DFT results

With hybrid DFT (HSE06), we obtain for the (001) surface of monoclinic Ni2Al5 [C2/c, monoclinic] (thickness t = 16.5 Å) a computed band gap of 0.00 eV.

Calculations on a (11-20) surface slab of Ba2AuCu (approximately 9 Å thick, with Li on the outermost Au sites) with hybrid DFT (HSE06) yield a computed band gap of 0.00 eV.

With HSE12, we obtain for Hf3Zr2SSe9 [Cm] a computed band gap of 1.34 eV.

With v2-sregTM, we obtain for Lu3NiAl3Ge2 [P-62m] a computed band gap of 0.00 eV.

With DFT (r2SCAN), we obtain for the (010) surface of monoclinic SrIrCuO5 [C2/c, monoclinic] (thickness t = 9.4 Å) a computed band gap of 0.00 eV.

Calculations on tetragonal Ni10PbSiAs2 [I4/mmm, tetragonal] with PBEsol+DMFT yield a computed band gap of 0.00 eV.

With HISS+SOC, we obtain for RuSeTe [P21/c] a computed band gap of 1.63 eV.

Calculations on the (100) surface of tetragonal BeZn3Te4 [I-42m, tetragonal] (thickness t = 8.9 Å) with hybrid DFT (HSE06) yield a computed band gap of 1.61 eV.

With hybrid DFT (HSE06), we obtain for the (10-11) surface of rhombohedral Au2SnSb2 [R-3m, rhombohedral] (thickness t = 10.6 Å) a computed band gap of 0.00 eV.

Calculations on the (010) surface of orthorhombic BaMg5Au2 [Immm, orthorhombic] (thickness t = 12.4 Å) with MVS yield a computed band gap of 0.00 eV.

Calculations on the (11-20) surface of hexagonal ordered Ba0.5Ca0.5As [P-6m2, hexagonal] (thickness t = 7.1 Å) with r2SCAN+D4 (remark: doubtful: the cells may differ in a second way, such as a distortion that only some of them made, so their differences needn't come from the stated change) yield a computed band gap of 0.00 eV.

With HSE12s, we obtain for TiAlNb2C4 [C2/m] a computed band gap of 0.00 eV.

Calculations on HfZrNiSi3 [Pm] with DFT (PBEsol) yield a computed band gap of 0.00 eV.

With DFT (r2SCAN), we obtain for the (010) surface of monoclinic In3Ga2P4Sb [Cm, monoclinic] (thickness t = 8.2 Å) a computed band gap of 1.48 eV.

With DD-r2SCANH, we obtain for cubic KBaHgBi [F-43m, cubic] (remark: doubtful: the k-points may have missed a band edge, or a crossing of bands) a computed band gap of 1.31 eV.

Calculations on the (11-20) surface of hexagonal Ta2WN3 [P-6m2, hexagonal] (thickness t = 8.7 Å) with EV93 yield a computed band gap of 0.00 eV.

With hybrid DFT (HSE06), we obtain for the (10-10) surface of hexagonal Ca2RhIn3 [P63/mmc, hexagonal] (thickness t = 5.1 Å) a computed band gap of 0.00 eV.

With hybrid DFT (HSE06), we obtain for triclinic Ag4ZnCdSi2S4Se4 [P1, triclinic] a computed band gap of 1.79 eV.

Calculations on monoclinic TlCuTiSe3 [P21/m, monoclinic] with DFT-LDA yield a computed band gap of 0.17 eV.

As measured, bulk Bi2Se2Te (alloy, R-3m) has a band gap of 0.25 eV (ARPES at 10-80 K). Calculations on an atomically thin sheet of rhombohedral Bi2Se2Te [R3m, rhombohedral] (2-layer) with DFT-LDA yield a computed band gap of 0.45 eV.

Calculations on the (10-10) surface of hexagonal Sc3PdAl3Si2 [P-62m, hexagonal] (thickness t = 22.8 Å) with WC yield a computed band gap of 0.00 eV.

Calculations on the (001) surface of monoclinic FeCr2S4 [C2/m, monoclinic] (thickness t = 15.3 Å) with hybrid DFT (HSE06) yield a computed band gap of 0.00 eV.

With HISS, we obtain for the (0001) surface of YAgSSe [R-3m] (10.9 Å film) a computed band gap of 2.91 eV.

Calculations on NaAg5As2S8 [Pm] with hybrid DFT (HSE06) yield a computed band gap of 1.80 eV.